Computed values

Compound; Space group; Case; Method; Remark; Result; experiment
monoclinic NiRuFe₂; P2/m, #10; -; SevenNet-l3i5 (machine-learned potential); without LO-TO splitting; top zone-centre optical mode 277 1/cm; -
MnCoAl2; P4/mmm; -; PW91; -; "density of electronic states g(E) within roughly 0.2 eV on either side of the Fermi level 0.438 states/eV per atom; mean magnitude of the group velocity on the Fermi surface 4.059 10⁵ m/s; spin polarisation near the Fermi level -5.71 %; max. atomic spin moment ms 2.248 μ_B"; -
trigonal BePb₂S₂Se; P3m1, #156; -; PBEsol; -; "mass per unit volume 6.835 g/cm³; mean nearest-neighbour (NN) spacing 2.582 angstrom; a-axis lattice constant 3.828 angstrom; length of lattice vector c 10.85 angstrom; ⟨d⟩ from the Be site to its 6 NNs 2.651 angstrom"; -
hexagonal GeSi₂C₃; P6₃mc, #186; -0.8% biaxial strain in the (11-20) plane; GLLB-SC; -; directionally averaged hole effective mass (harmonic mean) 0.656 mₑ; -
Hf4ZrS10; -; sheet, +2% uniaxial strain in its plane, at right angles to a shortest lattice vector; PBE; -; calculated direct band gap 1.177 eV; -
Ga3AlAs4; Amm2; -; LDA; -; mean atomic volume 22.2 Å³/atom; -
orthorhombic Ni₅Pd₄Fe₂Mn; Pmm2, #25; -; PET-OMat-S (machine-learned potential); -; ΔEf -0.09 eV atom⁻¹; -
orthorhombic Sn₂Pb₂Au; Ccc2, #37; -; r²SCAN; -; mean atomic volume 27.4 Å³/atom; -
orthorhombic GaAlMgO₄; Imma, #74; -; PBEsol; -; static k value 9.2; -
tetragonal HfSrSb₂Te₂; P4mm, #99; -1.5% biaxial strain in the (100) plane; PBEsol; -; mean in-plane normal stress in the tension-positive convention -1.125 GPa; -
monoclinic V₂HfO₆; C2, #5; -; PET-OMat-S (machine-learned potential); -; mean atomic volume 20.2 Å³/atom; -
tetragonal VNb₄N₅; I4/mmm, #139; +3% biaxial strain in the (100) plane; PBEsol; -; mean atomic volume 10.5 Å³/atom; -
trigonal CuNiPt; P3m1, #156; -; r²SCAN; doubtful: it includes the strain energy of another functional's geometry; ΔEf -0.03 eV atom⁻¹; -
Ba4TiSn3O12; Im-3m; -; LDA; doubtful: it includes the strain energy of another functional's geometry; ΔEf -2.86 eV atom⁻¹; -
monoclinic AlGa₅P₅As; Cm, #8; -0.5% biaxial strain in the (001) plane; HSE06@PBE; -; calculated electronic band gap 1.20 eV; -
HfTa2NbO8; Imm2; -3% uniaxial strain along [010]; MACE-MPA-0 (machine-learned potential); -; "strain energy 9.594 meV atom⁻¹; uniaxial stress σ (positive in tension) -7.826 GPa"; -
cubic Ag₈S; F4̄3m, #216; -; GFN1-xTB (tight binding); -; mean atomic volume 21.0 Å³/atom; -
Tb2Fe12P7; P-6; -; PBE; -; ΔEf -0.73 eV atom⁻¹; -
cubic Mn₄NbTa; F4̄3m, #216; -; WC; doubtful: it includes the strain energy of another functional's geometry; ΔEf -0.22 eV atom⁻¹; -
ScInSe₃; -; isolated sheet; HSEsol; -; calculated electronic band gap 1.99 eV; -
hexagonal WTiN₂; P6̄m2, #187; -; PBE; -; ΔEf -1.00 eV atom⁻¹; -
TaSiCSn; Pmm2; at 20 GPa; LAK; -; density of electronic states g(E) within roughly 0.2 eV on either side of the Fermi level 0.379 states/eV per atom; -
rhombohedral Hg₂Cd₃S₃Se₂; R3m, #160; -0.5% biaxial strain in the (0001) plane; PBEsol+D3; -; "strain energy 0.438 meV atom⁻¹; mean in-plane normal stress in the tension-positive convention -0.492 GPa"; -
monoclinic ZrSi₂O₆; C2, #5; -; PBE; -; ΔEf -2.89 eV atom⁻¹; -
trigonal Cd₂SeTe; P3m1, #156; -; GW (G0W0 from PBE); -; calculated direct band gap 0.731 eV; -
tetragonal NbScBa₂O₆; P4/mmm, #123; +3% uniaxial strain along [110], other dimensions held; PBEsol; -; calculated electronic band gap 0.57 eV; -
orthorhombic AlInPSb; Pmm2, #25; -1% uniaxial strain along [001]; PBEsol; -; mean atomic volume 26.9 Å³/atom; -
trigonal GeSi₃; P3m1, #156; +2.4% biaxial strain in the (0001) plane; PBEsol; doubtful: the gap is so narrow that the bands may be inverted; conduction-band effective mass 0.12 mₑ; -
rhombohedral TaLi₂AsO₆; R3̄, #148; -; PBE; -; minimum optical phonon frequency ω_min at the Γ point (imaginary modes negative) 66.72 1/cm; -
hexagonal Ir₂Si; P6₃/mmc, #194; -; r²SCAN; -; calculated electronic band gap 0.00 eV; -
Sc3SbTe6; R3m; -; r²SCAN+D3(BJ); -; "mass per unit volume 5.542 g/cm³; mean nearest-neighbour (NN) spacing 2.900 angstrom; a-axis lattice constant 4.160 angstrom; length of lattice vector c 61.30 angstrom; ⟨d⟩ from the Sc site to its 6 NNs 2.943 angstrom"; -
WMoS2Se2; P3m1; +1% biaxial strain in the (0001) plane; HSE06@PBE; -; calculated electronic band gap 0.81 eV; WMoS2Se2 (alloy, P63/mmc): optical gap = 1.74 eV (nanostructure, UV-Vis absorbance)